r²SCAN gives RePd5 in Cmmm (+2.4% biaxial strain in the (001) plane, other dimensions held) a DOS within ~0.2 eV of E_F of 0.897 states/eV per atom and an average of the two in-plane principal stresses (tension taken as positive) of 9.662 GPa.
HISS gives the Pd-Ni-Au-Sn compound Pd4NiAuSn2 in Pmmm a computed E_gap of 0.00 eV.
rev-vdW-DF2 predicts that iridium diselenide (IrSe2) in R-3m has an average Fermi velocity of 3.000 10⁵ m/s.
HSE06+D3 gives carbon disulfide (CS2) in Pnma (remark: doubtful) an average electron effective mass of 1.54 m_e.
r²SCAN+D3(BJ) predicts that Ag6AsPS6 in R3 has an average electron effective mass of 0.47 m_e.
HSE06 gives PtNi2CuTi4 in P4mm (on the lattice of PtNi2CuAl4) a computed E_gap of 0.00 eV.
HSE06 predicts that the Ba-La-Co-Ru compound Ba3La6CoRu2 in P-31m has a computed E_gap of 0.00 eV.
DD-r²SCANH gives Sc2GeO5 in C2/c (+1% uniaxial strain along [010]) a computed E_gap of 7.48 eV.
rev-vdW-DF2 predicts that niobium pentaiodide (NbI5) in P-1 (at 4 GPa) has a computed smallest direct gap of 0.394 eV.
PBEsol predicts that the Ti-Cu-Al compound Ti4CuAl in P4/mmm (under biaxial strain of -1.5% in the (110) plane) has a DOS within ~0.2 eV of E_F of 0.919 states/eV per atom, an energy difference ΔE with respect to the unstrained lattice of 3.898 meV atom⁻¹ and an average of the two in-plane principal stresses (tension taken as positive) of -2.485 GPa.
LDA+U predicts that BaCuCrF6 (barium copper chromium fluoride) in C2 has a total magnetic moment per atom of 0.33 μ_B/atom.
SevenNet-l3i5 (machine-learned potential) gives the Ti-Fe-Co compound Ti2FeCo2 in Immm a lowest zone-center optical phonon frequency (negative if imaginary) of -27.16 cm⁻¹.
HSE06 predicts that ordered CsCuCdSe1.5S0.5 in Cm ([100] axis strained by +2.25%, remaining dimensions unchanged) has a mean distance to the closest neighbouring atom of 2.598 Å, a shortest Cd–neighbor distance in the first coordination shell of 2.592 Å and a longest Cd bond length in the first coordination shell of 2.709 Å.
r²SCAN predicts that FePt3Ni2 in P1 (Cm order) has a total magnetic moment per atom of 0.99 μ_B/atom.
r²SCAN gives Pb3Hg4Se2Te5 in R3m a hole effective mass (harmonic mean over directions) of 0.144 m_e.
HSE03 predicts that the Ti-Pd compound Ti3Pd5 in P4/mmm (+2.4% uniaxial deformation along [100]) has an average volume per atom of 15.3 Å^3/atom.
PBEsol gives Ta5Fe in Cmmm a computed E_gap of 0.00 eV.
PBEsol gives Nb6AlGa in Pm-3 a DOS within ~0.2 eV of E_F of 1.392 states/eV per atom.
HSE06 predicts that Mg2MnPN4 in Fmm2 has a maximum atom-resolved spin moment of 3.496 μ_B.
As measured, Mg2Ga (P-62c) has a formation enthalpy of -35.1 kJ/mol, or -0.12126 eV/atom (referred to solid Mg and solid Ga). PBEsol gives the Mg-Ga compound Mg2Ga in Pnma a formation energy of -0.14 eV atom⁻¹.
HSE06 predicts that Ba2CoPtN (barium cobalt platinum nitride) in P4/mmm (remark: not the ground state; doubtful; without LO-TO splitting) has a maximum zone-center phonon frequency (no LO-TO splitting) of 806 cm⁻¹.
MACE-MPA-0 (machine-learned potential) predicts that NaErO2 (sodium erbium oxide) in I41/amd has a G_H of 61.59 GPa, a VRH Young's modulus of 152.9 GPa, an elastic modulus C11 of 216.8 GPa, an elastic modulus C12 of 90.52 GPa, an elastic modulus C13 of 58.43 GPa and an elastic modulus C33 of 107.3 GPa.
In the lab, BaSbO3 (breathing-distorted cubic perovskite, Fm-3m) shows a smallest direct gap of 2.54 eV (powder, 300 K, diffuse reflectance spectroscopy). PBEsol+D3(BJ) gives BaSbO3 in C2/m a computed smallest direct gap of 1.613 eV.
GLLB-SC predicts that zinc-blende Si0.5Sn0.5 (under biaxial strain of +1.5% in the (111) plane) has an average electron effective mass of 0.14 m_e.
HSE12s gives TiPtAg2 in P21/m a DOS within ~0.2 eV of E_F of 0.349 states/eV per atom.
PBEsol+SOC gives lanthanum chromate(V) (LaCrO4) in I41/a ((001)-layered antiferromagnetic order) (remark: doubtful: it includes the strain energy of another functional's geometry) an energy relative to the FM-initialized state of 17.89 meV per Cr atom.
HSE06 gives BaAg2HfTeS2Se in P1 a computed E_gap of 2.37 eV.
MACE-MPA-0 (machine-learned potential) gives the Sc-Pt-Ni-Al compound Sc4PtNi2Al in R-3m an elastic modulus C44 of 34.71 GPa, a ν_H of 0.320, a longitudinal wave speed c_L in a polycrystal of 4.958 km/s, a polycrystalline shear wave velocity of 2.553 km/s and a θ_D from the mean sound velocity of 328.4 K.
LDA predicts that NbWSe4 (niobium tungsten selenide) in Pm has a DOS within ~0.2 eV of E_F of 0.504 states/eV per atom.
Measurements on U3As4 (I-43d) find an ordered moment of 1.85 μB (single crystal, for U, 4 K, magnetisation along the [111] easy axis). HSE06 predicts that U3As4 (uranium arsenide) in I-43d has a DOS within ~0.4 eV of E_F of 0.375 states/eV per atom, a near-E_F spin polarization of 83.02 % and a maximum atom-resolved spin moment of 2.009 μ_B.
HSE06 predicts that the Ru-Ni-Pt-Pd compound RuNi2Pt2Pd in P4/mmm (remark: doubtful: it includes the strain energy of another functional's geometry) has an energy difference ΔE with respect to the I-4m2 ordered configuration of -22.02 meV atom⁻¹.
r²SCAN predicts that GdNiGa4Ge2 (gadolinium nickel gallium germanide) in R-3m has a DOS within ~0.2 eV of E_F of 0.179 states/eV per atom, a near-E_F spin polarization of 7.70 % and a maximum atom-resolved spin moment of 6.802 μ_B.